Computed values

| Formula | Space group | System | Functional | Remark | Result | lab value |
|---|---|---|---|---|---|---|
| IrCoRhAl$_{4}$ | Amm2, orthorhombic | - | DFT-PBEsol | - | calculated band gap 0.00 eV | - |
| RhNi$_{2}$Cu$_{2}$Al$_{5}$ | P4mm, tetragonal | (001)-plane biaxial strain: +1% | r2SCAN+SOC | doubtful | energy relative to the unstrained cell 1.347 meV/atom | - |
| Cd$_{2}$PtSn | Cmc2$_{1}$, orthorhombic | - | DFT (LDA) | - | density of states within about 0.2 eV of the Fermi level 0.361 states/eV per atom | - |
| ordered In$_{0.5}$Al$_{0.5}$P$_{0.5}$As$_{0.5}$ | P3m1, trigonal | - | PET-MAD-S 1.6+D3(BJ) (machine-learned potential) | - | bulk modulus 68 GPa | - |
| PtNi$_{3}$Al$_{4}$ | Im$\bar{3}$m, cubic | - | RPA@PBEsol | doubtful: it includes the strain energy of another functional's geometry | formation energy -0.69 eV per atom | - |
| ordered CdBe$_{2}$Se$_{1.5}$Te$_{1.5}$ | P3m1, trigonal | - | DFT-r2SCAN | - | bulk modulus 57 GPa | - |
| NbSn2Te3SSe2 | Cm | - | rVV10 | - | volume 29.6 Å³ per atom | - |
| ordered Ge$_{1.25}$Si$_{1.75}$C | Pm, monoclinic | at p = 20 GPa | DFT-r2SCAN | - | calculated band gap 0.00 eV | - |
| AgYF$_{4}$ | P4/mmm, tetragonal | - | DFT (LDA) | - | formation energy -3.25 eV per atom | - |
| MnCo$_{5}$Al$_{4}$ | P4/mmm, tetragonal | at p = 5 GPa | PBEsol+DMFT | - | largest lasting moment of a d shell in the paramagnet 3.165 μB; largest instantaneous moment of a d shell 3.405 μB | - |
| Fe$_{4}$IrCoSi$_{2}$ | P$\bar{4}$m2, tetragonal | - | DFT-PBEsol | without LO-TO splitting | highest zone-center phonon frequency 360 cm⁻¹ | - |
| Li$_{2}$CaPH | Cmcm, orthorhombic | - | DFT-r2SCAN | - | density 1.919 g/cm³; mean distance to the nearest neighbour 2.133 Å; lattice constant a 3.977 Å; lattice constant b 10.39 Å; lattice constant c 7.196 Å; mean distance from the Ca site to its 4 nearest neighbours 2.755 Å | - |
| Pb$_{2}$FeSbO$_{6}$ | Fm$\bar{3}$m, cubic | - | PET-OMat-S (machine-learned potential) | not the ground state; without LO-TO splitting | highest zone-center phonon frequency 734 cm⁻¹ | - |
| α-TeO2 | P41212 | -1% uniaxial strain along [001] | DFT-PBEsol | - | volume 14.4 Å³ per atom | unstrained TeO2 (P41212): volume = 14.70 Å³/atom (diffraction) |
| Ag$_{2}$TeCl$_{6}$ | R$\bar{3}$, rhombohedral | +1% biaxial (11$\bar{2}$0) strain at constant perpendicular cell length | r2SCAN+D3(BJ) | - | energy relative to the unstrained cell 0.258 meV/atom; mean in-plane stress, positive in tension 0.372 GPa | - |
| C11b Cr$_{2}$Al | - | at p = 2 GPa | HSEsol | - | density of states within about 0.2 eV of the Fermi level 0.457 states/eV per atom; mean Fermi velocity 5.033 10⁵ m/s | - |
| Mn$_{3}$B$_{4}$ | Immm, orthorhombic | (010)-plane biaxial strain: +2% | DFT-PBEsol | - | density of states within about 0.2 eV of the Fermi level 0.628 states/eV per atom; spin polarisation near the Fermi level 19.49 %; largest spin moment on one atom 1.800 μB; energy relative to the unstrained cell 9.215 meV/atom; mean in-plane stress, positive in tension 9.598 GPa | unstrained Mn3B4 (Immm): ordered moment = 0.44 μB (powder, for Mn, Mn at 4(g) site, neutron diffraction) |
| VO2 | Fm-3m | - | TPSS | - | density of states within about 0.2 eV of the Fermi level 0.657 states/eV per atom; mean Fermi velocity 1.445 10⁵ m/s; spin polarisation near the Fermi level 99.98 %; largest spin moment on one atom 1.096 μB | - |
| Ba$_{2}$Cu$_{3}$O$_{5}$ | Immm, orthorhombic | - | OFR2 | - | density of states within about 0.2 eV of the Fermi level 0.302 states/eV per atom | - |
| TiW$_{2}$CrN$_{4}$ | P3m1, trigonal | P3m1 chemical order, 4% hetero-pairs | DFT-HSE06 | - | largest spin moment on one atom 2.961 μB | - |
| ordered In$_{0.5}$Al$_{0.5}$P$_{0.5}$Sb$_{0.5}$ | P2$_{1}$/m, monoclinic | (001)-plane biaxial strain: -2% | HSE12s | - | volume 22.1 Å³ per atom | - |
| LaZr$_{2}$Al | Cmcm, orthorhombic | - | DFT-PBEsol | - | formation energy -0.14 eV per atom | - |
| ZnIrF$_{6}$ | P$\bar{3}$1c, trigonal | - | DFT-r2SCAN | - | bulk modulus 48 GPa | - |
| Fe3Ni5 | R-3m | -0.8% biaxial strain in the (0001) plane | DFT-PBEsol | - | density of states within about 0.2 eV of the Fermi level 0.886 states/eV per atom; spin polarisation near the Fermi level -43.16 %; largest spin moment on one atom 2.438 μB; energy relative to the unstrained cell 2.056 meV/atom; mean in-plane stress, positive in tension -3.697 GPa | - |